In2Ga4SeS5, neutral Ga vacancy (site 3 of 4) in a sheet, 36-atom cell, from the pure elements by PET-OMat-S (machine-learned potential) -> formation energy E_f 2.22 eV
hafnium zirconium nitride (Hf3Zr2N5) (space group R-3m), neutral missing Zr atom, relative to the pure elements, supercell of 30 atoms by SevenNet-0 (machine-learned potential) -> formation energy E_f 2.66 eV
tantalum tin sulfide (TaSnS2) (space group P63/mmc), Se-for-S substitution, sublattice concentration 1/16 by r2SCAN+SOC (remark: doubtful: it includes the strain energy of another functional's geometry) -> energy of substitution 0.60 eV
HfZrSiGeO8 (space group I-4) by PBEsol -> volumetric mass density 6.870 g/cm3, average nearest-neighbor distance 1.788 angstrom, lattice parameter a 4.795 angstrom, lattice parameter c 10.48 angstrom, average nearest-neighbor distance around Ge (CN = 4) 1.772 angstrom, average nearest-neighbor distance around Si (CN = 4) 1.666 angstrom
Al2B2N2AsP (space group Pmm2) by PBE+D3(BJ) -> volumetric mass density 3.002 g/cm3, average nearest-neighbor distance 1.836 angstrom, average nearest-neighbor distance around As (CN = 3) 1.886 angstrom, average nearest-neighbor distance around P (CN = 3) 1.812 angstrom
Zn6WTeN8 (space group Pm) by r2SCAN -> lattice parameter a 5.349 angstrom, unit-cell parameter b 6.548 angstrom, lattice parameter c 5.670 angstrom, β (conventional cell) 90.05 °
B6N3AsP2(10-10) surface (space group P31m), thickness t = 13.0 Å by HSE06@PBE -> ionization potential (IP) 4.30 eV
alpha-iron by AM05 -> electronic DOS in a window of about ±0.2 eV centered on the Fermi energy 0.933 states/eV per atom, mean Fermi speed 4.123 10⁵ m/s, spin polarization near the Fermi level 46.30 %, highest spin moment of any atom 2.123 Bohr magnetons [lab value: ordered moment 2.175 μB (α, for Fe, 300 K, spin moment)]
tin germanide (SnGe3) (space group R3m), (11-20)-oriented surface, film thickness: 8.3 Å, termination: H by LDA -> calculated lowest direct band-gap energy E_dir 0.897 eV
Cs3Rb3Au2Ge8 (space group Pmm2) by PBEsol -> mixing energy relative to Rb3AuGe4 and Cs3AuGe4 in the Pmmn structure 4.399 meV atom⁻¹
Nb3Sb (space group Pm-3n) by PBE -> Poisson's ratio (Voigt–Reuss–Hill average) 0.293, aggregate compressional wave velocity VP 5.612 km s⁻¹, polycrystalline shear wave velocity 3.034 km s⁻¹, Debye characteristic temperature from elastic data 380.8 K [lab value: Debye temperature 345 K (by calorimetry)]
tantalum niobium carbide (Ta3Nb2C5) (space group R-3m), neutral missing Ta atom (site 2 of 2), supercell size: 40 atoms by PBE -> average displacement of first-nearest-neighbor atoms away from the defect site 0.044 angstrom, greatest distance moved by any host atom 0.095 angstrom
In4P3As (space group Amm2) by HSEsol -> calculated largest gap near EF 0.831 eV, calculated E_gap (HOMO-LUMO) 0.831 eV
titanium dioxide (space group Imma), N-for-O substitution (site 1 of 2), biaxial ε∥ = +3% on (100), 12.5% N by LDA+U -> total spin moment per cell 1 Bohr magnetons, highest spin moment of any atom 0.513 Bohr magnetons
inverse perovskite Ti3AlN by PBE -> mean atomic volume 14.1 A^3/atom
PtPdSi2 (space group Pmc21), (010) surface, 18.0 Å film by r2SCAN -> average nearest-neighbor distance 2.409 angstrom, extent of the slab's atomic coordinates along the surface normal 16.85 angstrom, minimum nearest-neighbour distance 2.377 angstrom